In the lab, ZrPtGe (Pnma) shows a volume of 16.91 Å³/atom (295 K, diffraction). According to r2SCAN meta-GGA, ZrPtGe [F-43m] has an average volume per atom of 20 Å^3/atom.
According to DFT (PBE), monoclinic Cs₃Cu₄Se₄ [P2/m] has an average volume per atom of 30 Å^3/atom.
In the lab, LiPb (Pm-3m) shows a volume of 21.84 Å³/atom (diffraction). According to r2SCAN+rVV10, beta-LiPb has an average volume per atom of 22 Å^3/atom.
At the HSE06+D3 level, Tl2CuGaO3 [Cm] shows an average volume per atom of 17 Å^3/atom.
At the rev-vdW-DF2 level, ScTe3 [P21/m] shows an average volume per atom of 29 Å^3/atom.
In experiments on BaAuBi (P63/mmc), the volume is 31.84 Å³/atom (diffraction). At the r2SCAN+rVV10 level, BaAuBi [P4/nmm] shows an average volume per atom of 33 Å^3/atom.
According to r2SCAN meta-GGA, Li3GaO3 [P-31m] has an average volume per atom of 9 Å^3/atom.
At the r2SCAN+rVV10 level, cubic TlBa₂TaO₆ [Fm3̄m] shows an average volume per atom of 15 Å^3/atom.
At the r2SCAN meta-GGA level, hexagonal Ca₂CuAsF₂ [P6₃/mmc] shows an average volume per atom of 17 Å^3/atom.
At the DFT (PBE) level, tetragonal Pt₂B₂O [I4/mmm] shows an average volume per atom of 14 Å^3/atom.
Measurements on CaZrO3 (Pm-3m) find a volume of 12.99 Å³/atom (diffraction). At the r2SCAN+rVV10 level, rhombohedral calcium zirconium oxide (CaZrO₃) [R3̄] shows an average volume per atom of 14 Å^3/atom.
According to r2SCAN meta-GGA, orthorhombic RbKAl₂Si₂ [Pmma] has an average volume per atom of 26 Å^3/atom.